rhombohedral In₂B₃N₃As₂ (R3m) (at 3 GPa) was studied in r2SCAN+rVV10, where its relative volume change equals -3.326 %.
19H-SiC was studied in PBE, where its calculated band-gap energy equals 1.97 eV. In experiments on SiC (21R), the band gap is 2.85 eV (4 K, indirect, exciton energy gap (exciton binding energy not added)).
Within PBE+D3(BJ), 1T-NiTe₂ (P3̄m1) is found to have a crystal density of 7.990 g/cm³, a mean NN distance of 2.575 Å, a lattice parameter a of 3.836 Å, a unit cell dimension c of 5.119 Å and a minimum Ni–neighbor distance d_min of 2.575 Å. Experimentally, it has a density of 7.73 g/cm³ (melonite, natural mineral, composition may vary towards NiTe) and a = 3.843 Å (CdI2 type, X-ray powder diffraction).
Pb2RuSnO6 (I4/m) was studied in MACE-MPA-0 (machine-learned potential), where its heat of formation equals -1.28 eV atom⁻¹.
tetragonal Sc₂BiO₄Cl (P4/mmm) was studied in PBEsol, where its calculated band-gap energy equals 2.26 eV.
monoclinic WMoO₆ (Pm) (+1.5% biaxial strain in the (001) plane) was studied in rVV10, where its energy relative to the unstrained structure equals 4.663 meV atom⁻¹ and its average in-plane stress (tensile positive) equals 3.740 GPa.
Within LDA, trigonal Cu₆TeSe₅ (P3m1) (-2% biaxial strain in the (0001) plane) (remark: doubtful: the k-mesh, or the interpolation on it, may be too coarse) is found to have a DOS within ~0.4 eV of EF of 0.350 states/eV per atom.
Within PET-MAD-S 1.6+D3(BJ) (machine-learned potential), beta-GaSe (P63/mmc) (+1.6% biaxial strain in the (0001) plane) is found to have a lowest optical-branch frequency at the BZ center (negative for an imaginary mode) of 18.99 1/cm.
orthorhombic Ti₃GeO₈ (Cmmm) was studied in HSE06, where its calculated minimum vertical band gap equals 3.150 eV.
orthorhombic TaW₂MoS₈ (Pmm2) (+0.8% uniaxial strain along [100]) was studied in PBEsol, where its DOS within ~0.4 eV of EF equals 0.216 states/eV per atom.
Within HSE06@PBE, monoclinic GeSi₂N₄ (P2₁/m) is found to have a calculated minimum vertical band gap of 5.154 eV.
monoclinic MgSiO₃ (C2/m) (+2% biaxial strain in the (001) plane, other dimensions held) was studied in LDA, where its calculated minimum vertical band gap equals 3.977 eV. In the lab, unstrained MgSiO3 (enstatite, Pbca) shows a band gap of 8.8 eV (300 K, normal-incidence specular reflectance).
HfTiNbN3 (I4mm) was studied in SevenNet-l3i5 (machine-learned potential), where its volume equals 10.9 Å³/atom.
tetragonal BaSrHf₂O₆ (P4/mmm) (+2% biaxial strain in the (001) plane) was studied in revTPSS, where its calculated minimum vertical band gap equals 3.804 eV.
tetragonal CdSnO₂ (P4/nmm) (at 1 GPa) was studied in WC, where its calculated band-gap energy equals 0.97 eV.
cubic Y₄Sb₂S₃ (P4̄3m) was studied in r2SCAN (remark: doubtful: it includes the strain energy of another functional's geometry), where its heat of formation equals -1.27 eV atom⁻¹.
trigonal GeSSe (P3m1) was studied in PBE+D3(BJ) (remark: without LO-TO splitting), where its highest phonon wavenumber at q = 0 (without LO–TO splitting) equals 353 1/cm.
Within PBEsol, orthorhombic CrNbS₄ (Cmmm) (-2.25% biaxial strain in the (001) plane) is found to have a DOS within ~0.2 eV of EF of 0.512 states/eV per atom, a spin polarisation near the Fermi level of 21.42 %, a largest single-site spin moment (m_max) of 2.218 Bohr magnetons, an energy relative to the unstrained structure of 11.83 meV atom⁻¹ and an average in-plane stress (tensile positive) of -4.549 GPa.
Within PET-OMAD-S (machine-learned potential), w-BN (P6₃mc) (remark: without LO-TO splitting) is found to have a highest phonon wavenumber at q = 0 (without LO–TO splitting) of 1130 1/cm. Experimentally, BN (hexagonal, AA' stacking, P63/mmc) has a highest zone-centre phonon of 1367 cm⁻¹ (infrared spectroscopy).
Within PBE, monoclinic W₂MoSi₆ (C2/m) (-4.5% biaxial strain in the (001) plane) is found to have a volume of 12.8 Å³/atom.
tetragonal LaRu₂P₂ (I4/mmm) (-1.2% biaxial strain in the (110) plane) was studied in r2SCAN, where its calculated band-gap energy equals 0.00 eV. Experiment gives unstrained LaRu2P2 (I4/mmm) a band gap of 0 eV (a metal, no gap).
Within HSE06, rhombohedral CdHgSSe (R3m) (-4.5% biaxial strain in the (0001) plane, other dimensions held) is found to have a calculated band-gap energy of 0.90 eV.
Within PBE+U, monoclinic Mg₂MnVF₁₀ (P2₁/c) is found to have a calculated E_CBM − E_VBM over the mesh k-points only (may exceed the true Eg, taken as 0 if below 0.1 eV) of 0.72 eV.
Within PET-MAD-S 1.6+D3(BJ) (machine-learned potential), BaZrO3 (I4/mcm) is found to have a volume of 14.7 Å³/atom. Experimentally, BaZrO3 (Pm-3m) has a volume of 14.73 Å³/atom (diffraction).